Calculated properties

Experimentally, unstrained TiO2 (P42/mnm) has a volume of 10.38 Å³/atom (diffraction). At the PW91 level, TiO2 [P3221] (+1.6% biaxial strain in the (0001) plane) shows a volume of 20 Å³/atom.
According to EAM (force field), Fe2Co3Ag3 [P4mm] has a shear modulus (Hill average) of 49.08 GPa, a Young's modulus (Hill average) of 131.7 GPa, an elastic constant C11 of 195.5 GPa, an elastic constant C12 of 93.50 GPa, an elastic constant C13 of 126.9 GPa and an elastic constant C33 of 159.8 GPa.
At the DFT (PBE) level, a free-standing 2D crystal of InSe shows an electron affinity of 3.6 eV.
At the DFT (PBE) level, Ni3AgBi [P-6m2, No. 187] (in the unit cell of Ni3InBi) shows a density of states within about 0.2 eV of the Fermi level of 0.769 states/eV per atom.
According to DFT (LDA), Sr2H2ClBr [P4mm, No. 99] (+0.8% [100] uniaxial strain) has a volume of 19 Å³/atom.
Experiment gives NaFeO2 (R-3m) a formation enthalpy of -698 kJ/mol (trigonal, 298 K). According to optB86b-vdW, alpha-NaFeO2 [R-3m, No. 166] (remark: not the ground state; doubtful: it includes the strain energy of another functional's geometry) has a formation energy of -1.5 eV/atom.
At the LDA (VWN) level, Ti2CAl [R-3m, No. 166] (under 2 GPa pressure) shows a density of states within about 0.2 eV of the Fermi level of 0.381 states/eV per atom and a mean Fermi velocity of 3.691 10⁵ m/s.
At the DFT (LDA) level, PbSi5C5Sn [P3m1] shows a density of states within about 0.4 eV of the Fermi level of 0.127 states/eV per atom.
Measurements on SiC (51-layer polytype, R3m) find a volume of 10.34 Å³/atom (diffraction). At the vdW-DF-cx level, SiC [P3m1, No. 156] shows a volume of 11 Å³/atom.
Experimentally, Ir (Fm-3m) has a volume of 14.15 Å³/atom (diffraction). According to GFN1-xTB (tight binding), hcp Ir [P63/mmc, No. 194] has a volume of 15 Å³/atom.
Experimentally, NaBr (Fm-3m) has a band gap of 7.5 eV (NaCl structure). According to GW (G0W0@PBE), NaCl-type NaBr has a calculated band gap of 6.4 eV.
According to DFT (r2SCAN), BaMg3Al2Nb2O12 [I4mm, No. 107] has a calculated band gap of 1.3 eV.
According to DFT (PBE), KCo2Hg9 [P6/mmm, No. 191] (+1% [1-100] uniaxial strain) has a magnetic moment of 0.2 μB/atom.
At the rev-vdW-DF2 level, InAl3As4 [P2/m] (at 7.5 GPa) shows a density of states within about 0.2 eV of the Fermi level of 0.271 states/eV per atom.
According to PET-MAD-S 1.6 (machine-learned potential), In4B3P7 [R3m, No. 160] (remark: without LO-TO splitting) has a highest zone-center phonon of 755 cm-1.
At the MACE-MPA-0 (machine-learned potential) level, Zn4S3O [P3m1, No. 156] (+2% biaxial strain parallel to (0001), zero out-of-plane strain) shows an energy relative to the unstrained cell of 7.329 meV/atom and a mean in-plane stress, positive in tension of 3.046 GPa.
At the PET-MAD-S 1.6 (machine-learned potential) level, Ge3Si3N8 [Pm] shows a volume of 11 Å³/atom.
At the LAK level, Mn2ZrTiO6 [R3] (remark: doubtful) shows a hole mass (harmonic mean over directions) of 3.262 m_e.
At the DFT (PBE) level, CaGeCO [R3m] (remark: doubtful: it includes the strain energy of another functional's geometry) shows a formation energy of 0.0 eV/atom.
According to DFT (LDA), MnSi [P63/mmc, No. 194] (relaxed from the NiAs structure type) (remark: doubtful: it includes the strain energy of another functional's geometry) has an energy relative to the P213 structure of 131.5 meV/atom.
According to DFT (PBEsol), CSi2 [P-3m1, No. 164] has a volume of 15 Å³/atom.
As measured, unstrained SrTiO3 (Pm-3m) has a volume of 11.85 Å³/atom (diffraction). According to rigid-ion Morse (force field), cubic SrTiO3 (ε_biax = +0.75% in the (111) plane) has a volume of 12 Å³/atom.
According to DFT (PBE), InAl2P3 [P3m1] has a density of 3.204 g/cm³, a mean distance to the nearest neighbour of 2.408 Å, a lattice constant a of 3.996 Å, a lattice constant c of 9.807 Å and a mean distance from the P site to its 4 nearest neighbours of 2.450 Å.
According to DFT (PBE), MnMgOS [Cm] (on the lattice of MnFeOS) has a mean distance to the nearest neighbour of 2.053 Å and a mean distance from the Mg site to its first shell of neighbours of 1.898 Å.
According to DFT (PBE), Zn5MnSe2Te4 [Cm, No. 8] has a magnetic moment of 0.4 μB/atom.
According to DFT (LDA), HfZr [P-6m2] has a volume of 21 Å³/atom.
According to SevenNet-0 (machine-learned potential), InGaAl2N4 [Pm, No. 6] (ε_biax = +0.75% in the (010) plane) has an energy relative to the unstrained cell of 1.424 meV/atom and a mean in-plane stress, positive in tension of 2.478 GPa.
Measurements on ZnS (F-43m) find a volume of 19.09 Å³/atom (diffraction). According to PET-OMAD-S+D3(BJ) (machine-learned potential), zinc-blende ZnS [F-43m] has a volume of 19 Å³/atom.
In experiments on HgSe (F-43m) at ambient pressure, the highest zone-centre phonon is 133 cm⁻¹ (90 K, Raman scattering). At the Stillinger-Weber (force field) level, zinc-blende HgSe [F-43m] (at 1 GPa) (remark: without LO-TO splitting) shows a highest zone-center phonon of 220 cm-1.
According to DFT (PBE), a free-standing 2D crystal of W2Se3S (remark: doubtful) has an electron affinity of 3.7 eV.
At the DFT (PBE) level, TaNbCN [Pmm2] (+1% uniaxial strain along [010]) shows a volume of 11 Å³/atom.
According to PBE0@PBE, CuPt-ordered GaAlAs2 has a calculated band gap of 2.2 eV.